Calculated properties

crystal, space group, case, method, remark, result, expt.
In2GaAlO6, "R3, #146", (11-20) plane strained biaxially by +0.5%, PBEsol, -, computed E_gap 1.99 eV, -
Ba3Pb3Nb4S16, "C2/m, #12", -, PET-OMAD-S (machine-learned potential), -, ΔH_f -1.05 eV per atom, -
Zr3Nb2C5, I4/mmm, at 20 GPa, PBE, -, computed E_gap 0.00 eV, -
CdNaO2, "P4/mmm, #123", -, SevenNet-0 (machine-learned potential), -, Hill shear modulus 36.34 GPa; isotropic Young's modulus in the Voigt–Reuss–Hill (VRH) scheme 93.51 GPa; second-order elastic constant C11 127.4 GPa; second-order elastic constant C12 65.78 GPa; second-order elastic constant C13 34.02 GPa; second-order elastic constant C33 136.6 GPa, -
KMnP, P4/nmm, -1.5% biaxial strain in the (001) plane, LDA, not the ground state, "near-Fermi-level density of states (DOS, window half-width ≈ 0.2 eV) 0.752 states/eV per atom; spin polarization ratio near the Fermi energy -41.52 %; max. atomic spin moment m_s 1.681 μB", "unstrained KMnP (P4/nmm): ordered moment 3.96 μB (powder, for Mn, 12 K, neutron diffraction)"
Ga2Se2Te, "R-3m, #166", -, LDA, -, bulk modulus 50 GPa, -
NaMoO3, "R-3c, #167", starting from the R3c structure, PBE, doubtful: it includes the strain energy of another functional's geometry, E − E(R-3c) 0.08 meV per atom, -
Zn5Sn, R32, -, LDA, without LO-TO splitting, highest Γ-point phonon frequency 222 1/cm, -